Computed values

DFT-r2SCAN run on Cd3Be3S5Se in P3m1, +2% uniaxial strain along [0001] finished: unit-cell edge length a = 3.781 Å, c-axis length = 19.65 Å, volumetric mass density = 4.118 g/cm^3, mean nearest-neighbour (NN) spacing = 2.257 Å, minimum first-shell distance around Be = 2.075 Å, d_max from Be to its first coordination shell = 2.309 Å
DFT-PBE run on BaPbAl4Te8 in P422, +3% biaxial strain in the (001) plane finished: unit-cell edge length a = 8.719 Å, c-axis length = 6.665 Å, volumetric mass density = 4.829 g/cm^3, mean nearest-neighbour (NN) spacing = 2.794 Å, minimum first-shell distance around Al = 2.649 Å, d_max from Al to its first coordination shell = 2.672 Å
DFT-PBEsol run on ordered Mg0.5Cd0.5Cl2, free-standing 2D crystal finished: unit-cell edge length a = 3.705 Å, b-axis lattice constant = 12.89 Å, mean nearest-neighbour (NN) spacing = 2.536 Å, vertical distance between the top and bottom atoms = 2.932 Å, minimum first-shell distance around Cl = 2.485 Å, d_max from Cl to its first coordination shell = 2.643 Å
DFT-PBEsol run on In4PAs2Sb in R3m, +1% biaxial strain in the (0001) plane finished: unit-cell edge length a = 4.387 Å, c-axis length = 42.41 Å, volumetric mass density = 5.369 g/cm^3, mean nearest-neighbour (NN) spacing = 2.634 Å, minimum first-shell distance around In = 2.558 Å, d_max from In to its first coordination shell = 2.817 Å
DFT-PBEsol run on AlTaO4 in Cmc2_1, +1.5% biaxial strain in the (001) plane finished: unit-cell edge length a = 3.679 Å, b-axis lattice constant = 16.19 Å, c-axis length = 4.845 Å, volumetric mass density = 6.261 g/cm^3, mean nearest-neighbour (NN) spacing = 1.847 Å, minimum first-shell distance around Al = 1.809 Å; vs lab value: unstrained AlTaO4 (alumotantite, Pbcn): density 7.47 g/cm³
DFT-r2SCAN run on stannite Cu2CdSnSe4 finished: unit-cell edge length a = 5.856 Å, c-axis length = 11.47 Å, volumetric mass density = 5.691 g/cm^3, mean nearest-neighbour (NN) spacing = 2.473 Å, minimum first-shell distance around Sn = 2.584 Å, d_max from Sn to its first coordination shell = 2.584 Å; vs lab value: a = 5.819 Å (tetragonal), density 5.78 g/cm³ (tetragonal, calculated from X-ray cell)
DFT-PBE run on BiSbO2Te2 in Cmmm finished: unit-cell edge length a = 7.356 Å, b-axis lattice constant = 12.04 Å, c-axis length = 3.327 Å, volumetric mass density = 6.964 g/cm^3, mean nearest-neighbour (NN) spacing = 2.479 Å, minimum first-shell distance around O = 2.159 Å
DFT-r2SCAN run on KScHf2O6 in Amm2 finished: unit-cell edge length a = 8.162 Å, b-axis lattice constant = 5.675 Å, c-axis length = 5.948 Å, volumetric mass density = 6.473 g/cm^3, mean nearest-neighbour (NN) spacing = 2.085 Å
DFT-PBEsol run on LiAlBiNbO6 in Pm finished: unit-cell edge length a = 3.970 Å, b-axis lattice constant = 3.855 Å, c-axis length = 7.686 Å, volumetric mass density = 6.096 g/cm^3, mean nearest-neighbour (NN) spacing = 1.928 Å, cell angle beta (conventional cell) = 90.91 degrees
DFT-PBEsol run on Fe3NiB4 in Imm2, +1.2% biaxial strain in the (010) plane finished: unit-cell edge length a = 2.947 Å, b-axis lattice constant = 2.877 Å, c-axis length = 14.84 Å, volumetric mass density = 7.112 g/cm^3, mean nearest-neighbour (NN) spacing = 1.960 Å, minimum first-shell distance around Ni = 2.121 Å
DFT-PBEsol run on Fe7Co4Ni3 in P4/mmm, -2.25% uniaxial strain along [001] finished: unit-cell edge length a = 2.882 Å, c-axis length = 18.48 Å, volumetric mass density = 8.687 g/cm^3, mean nearest-neighbour (NN) spacing = 2.426 Å, minimum first-shell distance around Ni = 2.426 Å, d_max from Ni to its first coordination shell = 2.882 Å
DFT-PBEsol run on YRh3C in Pm-3m finished: unit-cell edge length a = 4.122 Å, volumetric mass density = 9.715 g/cm^3, mean nearest-neighbour (NN) spacing = 2.232 Å, minimum first-shell distance around Rh = 2.061 Å, d_max from Rh to its first coordination shell = 2.061 Å; vs lab value: a = 4.126 Å (powder)
DFT-PBEsol run on La2CoTiO6 in P4/mmm finished: unit-cell edge length a = 3.873 Å, c-axis length = 7.578 Å, volumetric mass density = 7.022 g/cm^3, mean nearest-neighbour (NN) spacing = 2.050 Å
PBE+D3(BJ) run on SrH4O3 in Pmc2_1, +1.6% biaxial strain in the (100) plane finished: unit-cell edge length a = 3.640 Å, b-axis lattice constant = 6.229 Å, c-axis length = 6.735 Å, volumetric mass density = 3.037 g/cm^3, mean nearest-neighbour (NN) spacing = 1.195 Å, minimum first-shell distance around H = 0.975 Å
DFT-PBEsol run on MgZnO2 in P3m1, -0.75% biaxial strain in the (0001) plane finished: unit-cell edge length a = 3.243 Å, c-axis length = 5.173 Å, volumetric mass density = 4.289 g/cm^3, mean nearest-neighbour (NN) spacing = 1.968 Å, minimum first-shell distance around O = 1.958 Å, d_max from O to its first coordination shell = 1.985 Å
DFT-PBE run on w-BN, +2.4% uniaxial strain along [1-100] finished: unit-cell edge length a = 2.599 Å, c-axis length = 4.220 Å, volumetric mass density = 3.383 g/cm^3, mean nearest-neighbour (NN) spacing = 1.574 Å, minimum first-shell distance around B = 1.574 Å, d_max from B to its first coordination shell = 1.598 Å; vs lab value: unstrained BN (w-BN, P63mc): a = 2.55, c = 4.213 Å (298 K, X-ray structural analysis); unstrained BN (wurtzite, P63mc): density 3.49 g/cm³ (calculated from X-ray data)
DFT-r2SCAN run on TaMoC2 in P4/mmm finished: unit-cell edge length a = 3.123 Å, c-axis length = 4.423 Å, volumetric mass density = 11.58 g/cm^3, mean nearest-neighbour (NN) spacing = 2.208 Å
DFT-PBEsol run on CaMn2Sb2 in P-3m1 finished: unit-cell edge length a = 4.355 Å, c-axis length = 7.368 Å, volumetric mass density = 5.398 g/cm^3, mean nearest-neighbour (NN) spacing = 2.706 Å, minimum first-shell distance around Sb = 2.594 Å, d_max from Sb to its first coordination shell = 2.695 Å; vs lab value: a = 4.52, c = 7.456 Å (single crystal, 120 K, single-crystal XRD)
DFT-PBEsol run on GaGeN2 in P6_3/mmc finished: unit-cell edge length a = 3.114 Å, c-axis length = 11.24 Å, volumetric mass density = 5.995 g/cm^3, mean nearest-neighbour (NN) spacing = 1.856 Å
DFT-PBE run on MoP in P-6m2, +3.6% biaxial strain in the (0001) plane finished: unit-cell edge length a = 3.356 Å, c-axis length = 3.126 Å, volumetric mass density = 6.912 g/cm^3, mean nearest-neighbour (NN) spacing = 2.490 Å, minimum first-shell distance around P = 2.490 Å, d_max from P to its first coordination shell = 2.490 Å; vs lab value: unstrained MoP (WC type, P-6m2): a = 3.23, c = 3.2 Å; unstrained MoP (hexagonal, P-6m2): density 7.34 g/cm³ (298 K)
DFT (LDA) run on Cs2RbTaO8 in I-42m, +3% biaxial strain in the (001) plane finished: unit-cell edge length a = 7.421 Å, c-axis length = 7.561 Å, volumetric mass density = 5.265 g/cm^3, mean nearest-neighbour (NN) spacing = 1.860 Å, minimum first-shell distance around Cs = 2.946 Å, d_max from Cs to its first coordination shell = 3.383 Å
PBE+D3(BJ) run on Janus SnSSe in P3m1, -0.75% biaxial strain in the (0001) plane finished: unit-cell edge length a = 3.726 Å, c-axis length = 5.951 Å, volumetric mass density = 5.332 g/cm^3, mean nearest-neighbour (NN) spacing = 2.635 Å, minimum first-shell distance around Se = 2.693 Å, d_max from Se to its first coordination shell = 2.693 Å
DFT-r2SCAN run on Ga3P2As in Cm finished: unit-cell edge length a = 14.50 Å, b-axis lattice constant = 3.893 Å, c-axis length = 9.304 Å, volumetric mass density = 4.550 g/cm^3, mean nearest-neighbour (NN) spacing = 2.374 Å, cell angle beta (conventional cell) = 105.9 degrees
DFT-PBE run on SrNi9P5 in P6_3/mmc finished: unit-cell edge length a = 6.500 Å, c-axis length = 10.78 Å
DFT-PBEsol run on MgCuZn in Imma, -1.6% biaxial strain in the (001) plane finished: unit-cell edge length a = 4.914 Å, b-axis lattice constant = 4.959 Å, c-axis length = 7.107 Å, volumetric mass density = 5.877 g/cm^3, mean nearest-neighbour (NN) spacing = 2.611 Å, minimum first-shell distance around Mg = 2.896 Å
DFT-PBE run on Sc2InAlN4 in C2/m finished: unit-cell edge length a = 10.35 Å, b-axis lattice constant = 3.180 Å, c-axis length = 5.527 Å, volumetric mass density = 5.344 g/cm^3, mean nearest-neighbour (NN) spacing = 2.176 Å, cell angle beta (conventional cell) = 100.6 degrees
DFT-PBE run on rhombohedral Sb in R-3m, -1.2% uniaxial strain along [0001] finished: unit-cell edge length a = 4.378 Å, volumetric mass density = 6.459 g/cm^3, mean nearest-neighbour (NN) spacing = 2.947 Å, minimum first-shell distance around Sb = 2.947 Å, d_max from Sb to its first coordination shell = 2.947 Å, strain averaged over the two transverse directions = 0.226 %; vs lab value: unstrained Sb (A7, R-3m): density 6.62 g/cm³; unstrained Sb (R-3m): a = 4.308, c = 11.274 Å
PBE+U run on Na3Li3MnO4 in P6_3mc finished: unit-cell edge length a = 7.178 Å, c-axis length = 5.749 Å
DFT-PBEsol run on Li4TeO5 in P-1 finished: unit-cell edge length a = 5.111 Å, b-axis lattice constant = 5.167 Å, c-axis length = 7.766 Å, volumetric mass density = 4.268 g/cm^3, mean nearest-neighbour (NN) spacing = 1.975 Å, minimum first-shell distance around Li = 2.019 Å; vs lab value: a = 5.175, b = 7.749, c = 5.098 Å (diffraction, on the paper's own axes)
DFT-PBEsol run on Li2SrNb2O7 in I4/mmm, +2% biaxial strain in the (001) plane finished: unit-cell edge length a = 4.028 Å, c-axis length = 17.53 Å, volumetric mass density = 4.664 g/cm^3, mean nearest-neighbour (NN) spacing = 2.039 Å, minimum first-shell distance around Sr = 2.755 Å, d_max from Sr to its first coordination shell = 2.848 Å; vs lab value: unstrained Li2SrNb2O7 (I4/mmm): a = 3.958, c = 18.011 Å (diffraction)
DFT-PBEsol run on In2GaPAs2 in P-4m2, -1% biaxial strain in the (001) plane finished: unit-cell edge length a = 4.103 Å, c-axis length = 17.88 Å, volumetric mass density = 5.297 g/cm^3, mean nearest-neighbour (NN) spacing = 2.506 Å, minimum first-shell distance around Ga = 2.413 Å, d_max from Ga to its first coordination shell = 2.467 Å
DFT-PBEsol run on ordered CdS0.5Se0.5 in Pm finished: unit-cell edge length a = 7.305 Å, b-axis lattice constant = 4.217 Å, c-axis length = 13.75 Å, volumetric mass density = 5.266 g/cm^3, mean nearest-neighbour (NN) spacing = 2.554 Å, cell angle beta (conventional cell) = 90.02 degrees